r²SCAN gives RuPS (P2<sub>1</sub>) a band-gap shift per unit pressure of 2.0 meV/GPa, a calculated band-gap deformation potential dE_g/d ln V of -0.35 eV, a calculated dE_g^dir/d ln V of -1.66 eV and a modulus of hydrostatic compression of 179 GPa. r²SCAN+rVV10 predicts that Sr2AuP (Fm-3m) has a band-gap shift per unit pressure of -14.4 meV/GPa, a calculated band-gap deformation potential dE_g/d ln V of 0.75 eV, a calculated dE_g^dir/d ln V of 0.74 eV and a modulus of hydrostatic compression of 51.8 GPa. r²SCAN gives CaSnO<sub>3</sub> (P2<sub>1</sub>/c) a band-gap shift per unit pressure of 43.9 meV/GPa, a calculated band-gap deformation potential dE_g/d ln V of -5.52 eV, a calculated dE_g^dir/d ln V of -5.39 eV and a modulus of hydrostatic compression of 126 GPa. Experiment gives CaSnO3 (Pnma) a bulk modulus of 163 GPa (high-pressure diffraction). r²SCAN predicts that ZnSiAsP (I212121) has a band-gap shift per unit pressure of -21.2 meV/GPa, a calculated band-gap deformation potential dE_g/d ln V of 1.80 eV, a calculated dE_g^dir/d ln V of 2.02 eV and a modulus of hydrostatic compression of 84.9 GPa. r²SCAN+rVV10 gives LiSn(NH<sub>2</sub>)<sub>3</sub> (P2<sub>1</sub>/c) a band-gap shift per unit pressure of -49.1 meV/GPa, a calculated band-gap deformation potential dE_g/d ln V of 0.61 eV, a calculated dE_g^dir/d ln V of 1.02 eV and a modulus of hydrostatic compression of 12.5 GPa. r²SCAN predicts that delafossite CuInO<sub>2</sub> (R-3m) has a band-gap shift per unit pressure of 25.9 meV/GPa, a calculated band-gap deformation potential dE_g/d ln V of -3.45 eV, a calculated dE_g^dir/d ln V of -4.01 eV and a modulus of hydrostatic compression of 133 GPa. r²SCAN+U gives GdCrTeO<sub>6</sub> (P-31c) a band-gap shift per unit pressure of 19.5 meV/GPa, a calculated band-gap deformation potential dE_g/d ln V of -3.01 eV, a d ln M/d ln V of 0.06 and a modulus of hydrostatic compression of 154 GPa. r²SCAN+rVV10 predicts that Co(BC<sub>4</sub>N<sub>4</sub>)<sub>2</sub>·2H<sub>2</sub>O (C2) has a band-gap shift per unit pressure of -16.8 meV/GPa, a calculated band-gap deformation potential dE_g/d ln V of 0.37 eV, a calculated dE_g^dir/d ln V of 0.44 eV, a d ln M/d ln V of -0.01 and a modulus of hydrostatic compression of 21.8 GPa. r²SCAN+rVV10 predicts that Hf(BH<sub>4</sub>)<sub>4</sub> (P-43m) has a band-gap shift per unit pressure of -274 meV/GPa, a calculated band-gap deformation potential dE_g/d ln V of 2.26 eV, a calculated dE_g^dir/d ln V of 2.26 eV and a modulus of hydrostatic compression of 8.2 GPa. r²SCAN+rVV10 predicts that Na3SbTe3 (P213) has a band-gap shift per unit pressure of -57.6 meV/GPa, a calculated band-gap deformation potential dE_g/d ln V of 1.06 eV, a calculated dE_g^dir/d ln V of 1.17 eV and a modulus of hydrostatic compression of 18.4 GPa. r²SCAN gives Sr2Mn2O4Se (Pnma) a band-gap shift per unit pressure of 2.4 meV/GPa, a calculated band-gap deformation potential dE_g/d ln V of -0.18 eV, a calculated dE_g^dir/d ln V of -0.18 eV, a d ln M/d ln V of 0.16 and a modulus of hydrostatic compression of 75.5 GPa. r²SCAN+rVV10 predicts that AgZn<sub>2</sub>InTe<sub>4</sub> (I-42m) has a band-gap shift per unit pressure of 72.9 meV/GPa, a calculated band-gap deformation potential dE_g/d ln V of -3.54 eV, a calculated dE_g^dir/d ln V of -3.54 eV and a modulus of hydrostatic compression of 48.5 GPa. r²SCAN gives K<sub>2</sub>CuP<sub>2</sub>O<sub>7</sub> (P-42<sub>1</sub>m) a band-gap shift per unit pressure of -3.1 meV/GPa, a calculated band-gap deformation potential dE_g/d ln V of 0.15 eV, a calculated dE_g^dir/d ln V of 0.08 eV, a d ln M/d ln V of 0.02 and a modulus of hydrostatic compression of 47.6 GPa. r²SCAN+U gives Ca<sub>3</sub>FeScSi<sub>3</sub>O<sub>12</sub> (Ia-3) a band-gap shift per unit pressure of 14.7 meV/GPa, a calculated band-gap deformation potential dE_g/d ln V of -2.20 eV, a calculated dE_g^dir/d ln V of -2.21 eV, a d ln M/d ln V of 0.00 and a modulus of hydrostatic compression of 149 GPa. r²SCAN+U+rVV10 gives MnN<sub>2</sub>F<sub>4</sub> (C2/m) a band-gap shift per unit pressure of 18.1 meV/GPa, a calculated band-gap deformation potential dE_g/d ln V of -0.21 eV, a calculated dE_g^dir/d ln V of -0.04 eV, a d ln M/d ln V of 0.03 and a modulus of hydrostatic compression of 11.6 GPa. r²SCAN+rVV10 predicts that C<sub>15</sub>H<sub>12</sub>O<sub>2</sub> (P2<sub>1</sub>) has a band-gap shift per unit pressure of -120 meV/GPa, a calculated band-gap deformation potential dE_g/d ln V of 1.47 eV, a calculated dE_g^dir/d ln V of 1.33 eV and a modulus of hydrostatic compression of 12.2 GPa. r²SCAN+rVV10 gives LiCrP<sub>2</sub>S<sub>6</sub> (C2/c) a band-gap shift per unit pressure of -64.8 meV/GPa, a calculated band-gap deformation potential dE_g/d ln V of 1.36 eV, a calculated dE_g^dir/d ln V of 1.21 eV, a d ln M/d ln V of 0.08 and a modulus of hydrostatic compression of 20.9 GPa. r²SCAN+rVV10 gives CdIn<sub>2</sub>Cl<sub>4</sub> (Pbam) a band-gap shift per unit pressure of -342 meV/GPa, a calculated band-gap deformation potential dE_g/d ln V of 6.54 eV, a calculated dE_g^dir/d ln V of 6.54 eV and a modulus of hydrostatic compression of 19.1 GPa. r²SCAN+rVV10 predicts that FrYTe<sub>2</sub> (R-3m) has a band-gap shift per unit pressure of -89.2 meV/GPa, a calculated band-gap deformation potential dE_g/d ln V of 2.75 eV, a calculated dE_g^dir/d ln V of 0.80 eV and a modulus of hydrostatic compression of 30.8 GPa. r²SCAN+U gives Ni<sub>2</sub>SbO<sub>3</sub> (P-1) a band-gap shift per unit pressure of 21.4 meV/GPa, a calculated band-gap deformation potential dE_g/d ln V of -1.72 eV, a calculated dE_g^dir/d ln V of -1.11 eV, a d ln M/d ln V of 0.10 and a modulus of hydrostatic compression of 80.2 GPa. r²SCAN gives RbNaHgF<sub>6</sub> (P312) a band-gap shift per unit pressure of -19.1 meV/GPa, a calculated band-gap deformation potential dE_g/d ln V of 0.40 eV, a calculated dE_g^dir/d ln V of -0.10 eV, a d ln M/d ln V of 0.02 and a modulus of hydrostatic compression of 21.1 GPa. r²SCAN predicts that Sr<sub>2</sub>GaNbO<sub>6</sub> (C2/m) has a band-gap shift per unit pressure of 17.7 meV/GPa, a calculated band-gap deformation potential dE_g/d ln V of -3.14 eV, a calculated dE_g^dir/d ln V of -3.16 eV and a modulus of hydrostatic compression of 178 GPa. r²SCAN+rVV10 gives RbScSnBr<sub>6</sub> (P312) a band-gap shift per unit pressure of -157 meV/GPa, a calculated band-gap deformation potential dE_g/d ln V of 1.80 eV, a calculated dE_g^dir/d ln V of 1.61 eV and a modulus of hydrostatic compression of 11.5 GPa. r²SCAN gives Cu<sub>4</sub>Hf<sub>7</sub>S<sub>16</sub> (R3m) a band-gap shift per unit pressure of -34.4 meV/GPa, a calculated band-gap deformation potential dE_g/d ln V of 2.38 eV, a calculated dE_g^dir/d ln V of 2.38 eV and a modulus of hydrostatic compression of 69.2 GPa. r²SCAN gives Cu2GeTeS2 (Imm2) a band-gap shift per unit pressure of 13.8 meV/GPa, a calculated band-gap deformation potential dE_g/d ln V of -0.98 eV, a calculated dE_g^dir/d ln V of -3.90 eV and a modulus of hydrostatic compression of 70.9 GPa. r²SCAN gives LiGdPdSn (F-43m) a band-gap shift per unit pressure of 20.5 meV/GPa, a calculated band-gap deformation potential dE_g/d ln V of -1.78 eV, a calculated dE_g^dir/d ln V of -1.63 eV, a d ln M/d ln V of 0.05 and a modulus of hydrostatic compression of 86.7 GPa. r²SCAN+rVV10 predicts that C<sub>14</sub>H<sub>12</sub>Cl<sub>6</sub>Si<sub>2</sub> (P-1) has a band-gap shift per unit pressure of -74.7 meV/GPa, a calculated band-gap deformation potential dE_g/d ln V of 0.75 eV, a calculated dE_g^dir/d ln V of 1.27 eV and a modulus of hydrostatic compression of 10.0 GPa. r²SCAN gives ordered Mg<sub>0.2</sub>Cd<sub>0.8</sub>O (I4/m) a band-gap shift per unit pressure of 17.7 meV/GPa, a calculated band-gap deformation potential dE_g/d ln V of -2.64 eV, a calculated dE_g^dir/d ln V of -4.00 eV and a modulus of hydrostatic compression of 149 GPa. r²SCAN+rVV10 gives C6H10Cl2Cu2N2O2 (C2/c) a band-gap shift per unit pressure of -42.7 meV/GPa, a calculated band-gap deformation potential dE_g/d ln V of 0.59 eV, a calculated dE_g^dir/d ln V of 0.40 eV and a modulus of hydrostatic compression of 13.9 GPa. r²SCAN predicts that NaCdIn<sub>2</sub>(PO<sub>4</sub>)<sub>3</sub> (C2/c) has a band-gap shift per unit pressure of 56.8 meV/GPa, a calculated band-gap deformation potential dE_g/d ln V of -5.04 eV and a modulus of hydrostatic compression of 88.7 GPa. r²SCAN+rVV10 gives BSeF (P3m1) a band-gap shift per unit pressure of 1.7 meV/GPa, a calculated band-gap deformation potential dE_g/d ln V of -0.04 eV, a calculated dE_g^dir/d ln V of -1.42 eV and a modulus of hydrostatic compression of 24.4 GPa. r²SCAN+U predicts that Li<sub>2</sub>FeSiO<sub>4</sub> (P2<sub>1</sub>/c) has a band-gap shift per unit pressure of 22.2 meV/GPa, a calculated band-gap deformation potential dE_g/d ln V of -1.98 eV, a calculated dE_g^dir/d ln V of -1.98 eV, a d ln M/d ln V of 0.04 and a modulus of hydrostatic compression of 89.0 GPa.